Simulation summary

LAK gives Mg3TaO4 (Cmmm, No. 65) a density of states within about 0.2 eV of the Fermi level of 0.331 states/eV per atom.
HSE06 gives Co2PtNiSi2 (P-4m2, No. 115) a density of states within about 0.2 eV of the Fermi level of 0.295 states/eV per atom.
r²SCAN predicts that β-iron monoboride (Pnma, No. 62) has a density of states within about 0.2 eV of the Fermi level of 0.528 states/eV per atom, a spin polarisation near the Fermi level of -43.32 %, a shear modulus (Hill average) of 159.3 GPa, a Young's modulus (Hill average) of 387.5 GPa, a largest spin moment on one atom of 2.180 μB and a Poisson's ratio (Hill average) of 0.216. When FeB (Pnma) is measured, the Young's modulus is 343 GPa (298 K), the ordered moment is 1.1 μB (for Fe, 4 K, magnetisation) and the Poisson's ratio is 0.15.
PBEsol gives Co8NiIr (P3m1, No. 156) a density of states within about 0.2 eV of the Fermi level of 0.968 states/eV per atom, a spin polarisation near the Fermi level of -40.28 % and a largest spin moment on one atom of 1.666 μB.
r²SCAN gives Ti2PtNiCu2Al2 (P-4m2, No. 115) a density of states within about 0.2 eV of the Fermi level of 0.435 states/eV per atom, a shear modulus (Hill average) of 59.13 GPa, a Young's modulus (Hill average) of 159.2 GPa, an elastic constant C11 of 279.5 GPa, an elastic constant C12 of 75.83 GPa and an elastic constant C13 of 157.6 GPa.
HSE06 predicts that VRh3 (Pm-3m, No. 221) (biaxially strained by +0.8% in the (111) plane) has a density of states within about 0.2 eV of the Fermi level of 0.372 states/eV per atom and a mean Fermi velocity of 7.291 10⁵ m/s.
rMS-RPBEl predicts that Nb8Al (I4/mmm) (on the lattice of Nb8In) has a density of states within about 0.2 eV of the Fermi level of 1.102 states/eV per atom.
HSE06 predicts that UNi4In (F-43m, No. 216) has a density of states within about 0.2 eV of the Fermi level of 0.477 states/eV per atom, a spin polarisation near the Fermi level of -7.15 % and a largest spin moment on one atom of 1.870 μB.
LAK predicts that RhCu2Al4 (Cmmm, No. 65) (biaxially strained by +2% in the (001) plane) has a density of states within about 0.2 eV of the Fermi level of 0.228 states/eV per atom.
HSE06 gives Ru3Co (Imm2, No. 44) a density of states within about 0.2 eV of the Fermi level of 0.612 states/eV per atom, a spin polarisation near the Fermi level of -8.00 % and a largest spin moment on one atom of 2.112 μB.
r²SCAN predicts that A15 Nb3Si (Pm-3n, No. 223) has a density of states within about 0.2 eV of the Fermi level of 1.289 states/eV per atom.
r²SCAN gives Mg3VNi4 (R-3m, No. 166) ([11-20] axis strained uniaxially by -1.6%) a density of states within about 0.2 eV of the Fermi level of 0.752 states/eV per atom, an energy relative to the unstrained cell of 1.550 meV/atom and a uniaxial stress, positive in tension of -2.214 GPa.